DFT results

Calculations on MgGaTlSe2Te2 [C2] with PBEsol (remark: without LO-TO splitting) yield a highest zone-center phonon frequency of 256 cm⁻¹.
With PBEsol, we obtain for Y<sub>3</sub>HfAl<sub>8</sub> [P3m1] (on the lattice of Sc3HfAl8) a resistivity at 300 K of 31.3 μΩ cm.
Calculations on MgSc<sub>2</sub>SiO<sub>6</sub> [R3] with HSE06 yield a calculated smallest direct gap of 6.594 eV.
Calculations on In<sub>2</sub>PbF<sub>4</sub> [I4/mmm] with HSEsol+SOC yield a calculated smallest direct gap of 2.768 eV.
With MACE-MPA-0 (machine-learned potential), we obtain for YAlO<sub>3</sub> [P2<sub>1</sub>/m] a shear modulus (Hill average) of 57.06 GPa, a Young's modulus (Hill average) of 149.8 GPa, a Poisson's ratio (Hill average) of 0.313, a longitudinal speed of sound in a polycrystal of 7.272 km/s, a transverse speed of sound in a polycrystal of 3.797 km/s and an elastic Debye temperature of 527.9 K. In experiments on YAlO3 (Pnma), the longitudinal speed of sound is 8.13 km/s (at room temperature, from the elastic moduli and density). In experiments on YAlO3 (perovskite structure, Pnma), the transverse speed of sound is 4.57 km/s (polycrystal).
With AK13, we obtain for GaAl<sub>4</sub>N<sub>5</sub> [I4/m] a hole mass (harmonic mean over directions) of 0.628 m_e.
Calculations on Ga<sub>2</sub>Al<sub>3</sub>As<sub>5</sub> [Cm] (at 4 GPa) with PET-OMat-S (machine-learned potential) yield a volume of 22.4 Å³ per atom.
With HSE06, we obtain for CaAg<sub>2</sub>S<sub>2</sub> [I4/mmm] a calculated smallest direct gap of 1.664 eV.
With r²SCAN+SOC, we obtain for Ti<sub>2</sub>Ir [I4/mcm] a volume of 16.9 Å³ per atom.
With PBEsol, we obtain for InAl<sub>2</sub>AsP<sub>2</sub> [P3m1] a hole mass (harmonic mean over directions) of 0.249 m_e, a shear modulus (Hill average) of 38.11 GPa, a Young's modulus (Hill average) of 97.69 GPa, an elastic constant C11 of 132.9 GPa and an elastic constant C12 of 49.45 GPa.
Calculations on SiGeS<sub>2</sub>Se<sub>2</sub> [Imma] with SCAN (remark: doubtful: it includes the strain energy of another functional's geometry) yield a formation energy of -0.46 eV per atom.
Calculations on PtCu<sub>2</sub>Ga [P4/mmm] with PBEsol yield a volume of 13.0 Å³ per atom.
With BEEF-vdW, we obtain for Cu<sub>2</sub>CdSiSeTe<sub>3</sub> [Cm] a formation energy of -0.21 eV per atom.
Calculations on Sr<sub>4</sub>PBiO [I4mm] with optB86b-vdW (remark: doubtful: it includes the strain energy of another functional's geometry) yield a formation energy of -1.65 eV per atom.
Calculations on Mg<sub>2</sub>PbS<sub>3</sub> [P-3m1] with PBEsol yield an elastic constant C13 of 48.27 GPa, an elastic constant C33 of 130.0 GPa, an elastic constant C44 of 49.07 GPa, a Poisson's ratio (Hill average) of 0.258, a longitudinal speed of sound in a polycrystal of 5.088 km/s and a transverse speed of sound in a polycrystal of 2.906 km/s.
Calculations on Hg<sub>2</sub>Zn<sub>4</sub>SeTe<sub>5</sub> [P3m1] with r2SCAN yield a formation energy of -0.44 eV per atom.
Calculations on SbAsSe3 [C2/m] with HSE06+D3(BJ) yield a calculated band gap of 0.75 eV.
Calculations on Mo<sub>3</sub>AsP<sub>2</sub> [P-6m2] (on the lattice of Ta3AsP2) with PBEsol yield a resistivity times mean free path, ρλ (along c) of 9.908 10⁻¹⁶ Ω m².
Calculations on VNiC [P-62m] with r2SCAN yield a volume of 9.0 Å³ per atom.
With LAK, we obtain for Nb<sub>4</sub>WCr [P4/mmm] a calculated band gap of 0.00 eV.
With r²SCAN+rVV10, we obtain for Ti<sub>5</sub>ZnAl<sub>4</sub> [P4/mmm] a density of states within about 0.2 eV of the Fermi level of 0.861 states/eV per atom.
Calculations on BaAg<sub>2</sub>S<sub>2</sub> [I4/mmm] with SevenNet-0 (machine-learned potential) yield a volume of 23.2 Å³ per atom. Experiment gives BaAg2S2 (P-3m1) a volume of 23.97 Å³/atom (diffraction).
With PET-OMat-S (machine-learned potential), we obtain for NbTiZnIn [P4mm] a bulk modulus of 116 GPa.
Calculations on CuAgHgGeSe<sub>3</sub>Te [P1] with optPBE-vdW yield a density of states within about 0.4 eV of the Fermi level of 0.213 states/eV per atom.
With EAM (force field), we obtain for NiPd<sub>5</sub> [P-62m] (remark: without LO-TO splitting) a highest zone-center phonon frequency of 215 cm⁻¹.
With r2SCAN, we obtain for Zr<sub>2</sub>RuIn [P4/mmm] (at 4 GPa) a lattice constant a of 3.149 Å, a lattice constant c of 7.794 Å, a density of 8.561 g/cm³, a mean distance to the nearest neighbour of 2.872 Å, a shortest distance from Ru to its first shell of neighbours of 2.779 Å and a longest distance from Ru to its first shell of neighbours of 2.779 Å.
With HSE06, we obtain for SrCoF<sub>6</sub> [R-3m] (+2.25% uniaxial strain along [1-100]) (remark: doubtful: a missing or small moment may come from starting with too little spin, or none) a net magnetic moment of 0.12 μB per atom.
With MACE-MPA-0 (machine-learned potential), we obtain for TaTiC<sub>2</sub> [P4/mmm] a volume of 10.7 Å³ per atom.
With HSE06, we obtain for Rb<sub>3</sub>NaI<sub>4</sub> [Cmmm] a calculated band gap of 4.62 eV.
Calculations on AlTaO<sub>4</sub> [I4<sub>1</sub>md] with MN12-SX yield a calculated band gap of 4.52 eV.
With r²SCAN+SOC, we obtain for InGa2SbAs4 [Pmm2] a density of states within about 0.2 eV of the Fermi level of 0.234 states/eV per atom.
Calculations on PbCdSn2Te4 [P2/m] with PET-OMat-S (machine-learned potential) yield a volume of 32.5 Å³ per atom.